[PBEsol] cesium lead chloride (CsPbCl3) (Pnma, orthorhombic): formation energy from the elements = -1.57 eV/atom
[LDA] VMo2GeSi5 (Cm) (remark: doubtful: it includes the strain energy of another functional's geometry): formation energy from the elements = -0.49 eV/atom
[LAK] SnNiNb4 (P4/mcc, tetragonal) (remark: doubtful: it includes the strain energy of another functional's geometry): formation energy from the elements = 0.05 eV/atom
[rev-vdW-DF2] Zr2W3Si4 (C2/m, monoclinic): formation energy from the elements = 0.01 eV/atom
[PET-OMAD-S+D3(BJ) (machine-learned potential)] TiZrN2Cl2 (P2/m, monoclinic): formation energy from the elements = -1.85 eV/atom
[RPBE+D3] LiAlSi (P4/nmm): formation energy from the elements = -0.18 eV/atom
[PET-MAD-S 1.6+D3(BJ) (machine-learned potential)] In4CdZnSe8 (C2, monoclinic): formation energy from the elements = -0.73 eV/atom
[PBE] Si3Ge (Cc): formation energy from the elements = 0.17 eV/atom
[vdW-DF-cx] AuAlTe2 (R3m) (remark: doubtful: it includes the strain energy of another functional's geometry): formation energy from the elements = -0.04 eV/atom
[PBEsol] D022 zirconium trialuminide (remark: doubtful: it includes the strain energy of another functional's geometry): formation energy from the elements = -0.47 eV/atom; vs measured: ZrAl3 (D023 tetragonal (tI16), I4/mmm): formation enthalpy = -206.4 kJ/mol (298 K, solution calorimetry in liquid Al)
[PBE] ε-Ag3Sn (Pmmn): formation energy from the elements = -0.02 eV/atom; vs measured: formation enthalpy = -18.8 kJ/mol (extrapolated from measurements at 327 to 427 K, at 298 K, by electromotive force measurements)
[r²SCAN] Ta3AsP2 (Cm, monoclinic) (remark: doubtful: it includes the strain energy of another functional's geometry): formation energy from the elements = -0.88 eV/atom